According to AM05, Y-cesium tin iodide has a unit cell dimension a of 10.767 Å, a unit-cell parameter b of 4.752 Å and a unit cell dimension c of 17.891 Å. In the lab, it shows a = 10.35, b = 4.763, c = 17.684 Å (300 K, diffraction, on the paper's own axes).